compound; symmetry; method; result; observed
WMn4Ir; F-43m; DFT (r2SCAN); size of the spin moment per manganese atom with spin-orbit interaction included 2.28 μ_B; -
Ga4NbO8; C2/m; DFT (r2SCAN); "EFG tensor eigenvalue V_zz for Nb -6.79 ×10²¹ V/m²; EFG asymmetry (Nb) 0.33; absolute value of the nuclear quadrupole coupling constant of niobium 52.5 MHz; highest Nb NQR frequency 8.68 MHz"; -
InPS4; C2221; hybrid DFT (HSE06); calculated E_gap 3.0 eV; InPS4 (I-4): band gap 3.44 eV
LaY4Se6; Cmcm; r2SCAN+rVV10; cell volume per atom 25 A^3/atom; -
VGaAl; I4/mmm; DFT (r2SCAN); "intraband plasma frequency 4.22 eV; v_F,rms 5.39 ×10⁵ m/s; ρλ 15.4 ×10⁻¹⁶ Ω m²; lowest plasma frequency ω_p 2.09 eV; largest intraband plasma frequency 4.95 eV; resistivity × MFP along the best axis 11.1 ×10⁻¹⁶ Ω m²"; -
C14H14F2N2NiO10S2; P-1; r2SCAN+rVV10; "E_above_hull 237 meV atom⁻¹; cohesive energy of the solid 4.85 eV/atom; ρ 2.04 g/cm^3"; -
Rb2NaAsO4; P21/m; DFT (r2SCAN); VB1–VB2 splitting 0.03 eV; -
AgSbO3; C2/m; DFT (r2SCAN); "mean Bader charge on silver atoms 0.69 e; mean Bader charge on antimony atoms 3.02 e; mean Bader charge on oxygen atoms -1.24 e"; -